{"formula": "orthorhombic BaPbO3", "sg": "Imma", "case": "-0.5% uniaxial strain parallel to [100]", "xc": "HSE06@PBE", "remark": "doubtful: the k-points may have missed a band edge, or a crossing of bands", "calculated band gap [eV]": 0.50}
{"formula": "trigonal ordered W0.5Mo0.5N", "sg": "P3m1", "case": "(0001)-plane biaxial strain: +3%", "xc": "r²SCAN", "calculated band gap [eV]": 0.00}
{"formula": "Ga5P3As2", "sg": "Imm2", "case": "on the lattice of In5P3As2", "xc": "PBE", "calculated band gap [eV]": 0.00, "measured": "unstrained GaAs0.4P0.6 (alloy, F-43m): band gap 2.1 eV (300 K)"}
{"formula": "SnGeF8", "sg": "C2/m", "xc": "PBE0", "calculated band gap [eV]": 6.31}
{"formula": "orthorhombic ordered Ga0.5Al0.5N", "sg": "Pmn21", "case": "biaxially strained by +3% in the (100) plane, cell otherwise fixed", "xc": "PBE0@PBE", "calculated band gap [eV]": 4.28}
{"formula": "FeB-type TiB", "case": "[100]–[001] shear strain: +2.25%", "xc": "PBE", "calculated band gap [eV]": 0.00, "measured": "unstrained TiB (Pnma): band gap 0 eV (a metal, no gap)"}
{"formula": "InSe", "case": "free-standing 2D crystal, -0.8% in-plane uniaxial strain perpendicular to the shortest lattice vector", "xc": "PBE+D3(BJ)", "calculated band gap [eV]": 1.42}
{"formula": "orthorhombic Cs2TeSe2", "sg": "Cmc21", "case": "-0.8% uniaxial strain parallel to [010]", "xc": "PBE", "calculated band gap [eV]": 0.80}
{"formula": "ordered W0.5Mo0.5O3", "case": "free-standing 2D crystal", "xc": "rVV10", "calculated band gap [eV]": 1.50}
{"formula": "monoclinic ordered ScGa0.5Al0.5O3", "sg": "Cm", "case": "(100)-plane biaxial strain: +3.6%", "xc": "PBEsol", "calculated band gap [eV]": 3.51}
{"formula": "rhombohedral HfTa2WC4", "sg": "R3m", "xc": "PBEsol", "calculated band gap [eV]": 0.00}
{"formula": "rhombohedral ScGaAl2O6", "sg": "R3", "case": "(0001)-plane biaxial strain: +1.5%", "xc": "LDA", "calculated band gap [eV]": 3.77}
{"formula": "tetragonal Hf2N2O", "sg": "I4/mmm", "case": "external pressure of 4.5 GPa", "xc": "HSE06@PBE", "calculated band gap [eV]": 3.12}
{"formula": "monoclinic ordered GeS0.25Te0.75", "sg": "Pm", "case": "+2% uniaxial strain parallel to [001]", "xc": "HSE06", "remark": "doubtful: the step to a band edge, which was taken from another method's bands, may not hold here", "calculated band gap [eV]": 0.61}
{"formula": "WSSe", "sg": "P-3m1", "xc": "PBE0@PBE", "calculated band gap [eV]": 1.80, "measured": "WSSe (P3m1): optical gap 1.89 eV (film, 1 layer, 4 K, reflectance contrast and photoluminescence)"}
{"formula": "tetragonal ordered CdS0.5Se0.5", "sg": "P-4m2", "case": "(001)-plane biaxial strain: +3%", "xc": "PBE0@PBE", "calculated band gap [eV]": 2.21}
{"formula": "tetragonal TiWRuAl2", "sg": "I4mm", "case": "+2% uniaxial strain parallel to [100]", "xc": "LAK", "calculated band gap [eV]": 0.00}
{"formula": "orthorhombic NbMoO5", "sg": "Amm2", "case": "biaxially strained by +2% in the (010) plane, cell otherwise fixed", "xc": "PBEsol", "calculated band gap [eV]": 0.00}
{"formula": "B2 RuAl", "sg": "Pm-3m", "case": "+1% biaxial strain in the (111) plane", "xc": "rev-vdW-DF2", "calculated band gap [eV]": 0.00, "measured": "unstrained RuAl (Pm-3m): band gap 0 eV (metallic, no gap)"}
{"formula": "monoclinic ScGaO3", "sg": "C2/m", "xc": "r²SCAN", "calculated band gap [eV]": 3.92}
{"formula": "Si4Ge3C", "sg": "P-43m", "xc": "LDA", "calculated band gap [eV]": 0.00}
{"formula": "CO2", "sg": "C2221", "xc": "rSCAN", "calculated band gap [eV]": 7.75}
{"formula": "VReS2Se2", "case": "free-standing 2D crystal", "xc": "PBEsol+SOC", "calculated band gap [eV]": 0.98}
{"formula": "monoclinic TaNb2VC2", "sg": "Cm", "case": "+1.2% uniaxial strain parallel to [100]", "xc": "r²SCAN", "calculated band gap [eV]": 0.00}